With HSEsol, we obtain for TiIr (space group P4/mmm) (+1.6% uniaxial strain along [110]) a computed energy gap of 0.00 eV. Experiment gives unstrained TiIr (phase not stated) a band gap of 0 eV (a metal, no gap).
With DFT-PBEsol, we obtain for CaAlGe (space group P-6m2) a theoretical density of 3.471 g/cc, a ⟨dNN⟩ of 2.712 Å, a unit-cell parameter a of 4.223 Å, a unit-cell edge length c of 4.326 Å and an average distance from the Ca site to its 12 nearest neighbors of 3.259 Å.
Calculations on Sb2S3 (space group R-3c) with MACE-MPA-0 (machine-learned potential) (remark: doubtful: it relaxed to a cell whose proportions differ from the given one's by over 8%) yield a volume of 28.5 Å³ per atom. Experimentally, Sb2S3 (Pnma) has a volume of 24.37 Å³/atom (diffraction).
With DFT-HSE06, we obtain for TiV2NbO8 (space group C222) a computed energy gap of 0.00 eV.
With MVS, we obtain for Mg3Pd4Cd2 (space group P-3m1) a DOS within ~0.2 eV of EF of 0.331 states/eV per atom.
With DFT-HSE06, we obtain for cubic antiperovskite Ca3SnO (remark: doubtful) a computed energy gap of 0.45 eV.
Calculations on NiCu4 (space group P42/m) with EAM (force field) yield an isotropic shear modulus μ (Hill approximation) of 58.11 GPa, a Young's modulus (Voigt–Reuss–Hill average) of 152.4 GPa, an elastic stiffness constant C11 of 197.5 GPa, an elastic stiffness constant C12 of 93.87 GPa, an elastic stiffness constant C13 of 113.1 GPa and an elastic stiffness constant C33 of 174.6 GPa.
Calculations on SnCd3STe3 (space group P3m1) with DFT-PBEsol yield a volume of 32.9 Å³ per atom.
Calculations on CsCl-type AgLi (same cell size and shape as AgZn) with AM05 yield a DOS within ~0.2 eV of EF of 0.300 states/eV per atom and an average Fermi velocity of 10.07 10⁵ m/s.
Calculations on monoclinic InTaO4 (-3% uniaxial strain parallel to [100]) with DFT-PBEsol yield a minimum optical phonon frequency ω_min at the Γ point (imaginary modes negative) of 105.7 cm-1, an orientationally averaged electronic relative permittivity εr,∞ of 4.938 and a zero-frequency electronic refractive index (directional average) of 2.222.
Calculations on SbSeBr (space group P63mc) with PET-OMAD-S+D3(BJ) (machine-learned potential) yield a bulk modulus B0 of 31 GPa.
With DD-r²SCANH, we obtain for ordered Ga0.2Al0.8P0.8As0.2 (space group I-4) a computed smallest valence-to-conduction band gap at the same k-point of 2.910 eV.
Calculations on LaCu2Ga2 (space group P4/nmm) with r²SCAN+rVV10 yield a volume of 18.1 Å³ per atom.
Calculations on MgCd2Zn3S6 (space group P3m1) (ordering with P3m1 symmetry, 14% of pairs unlike) with DFT-HSE06 yield a unit-cell parameter a of 3.953 Å, a unit-cell edge length c of 19.55 Å, a theoretical density of 4.003 g/cc and a ⟨dNN⟩ of 2.399 Å.
With PET-OMat-S (machine-learned potential), we obtain for In5GaAlP7 (space group R3m) ((0001) in-plane biaxial strain of -2.4%) a total energy per atom referenced to zero strain of 12.93 meV atom⁻¹ and an average of the two in-plane principal stresses (tension taken as positive) of -3.565 GPa.
Calculations on LiAl2 (space group Fm-3m) with PET-OMat-S (machine-learned potential) yield a bulk modulus B0 of 48 GPa.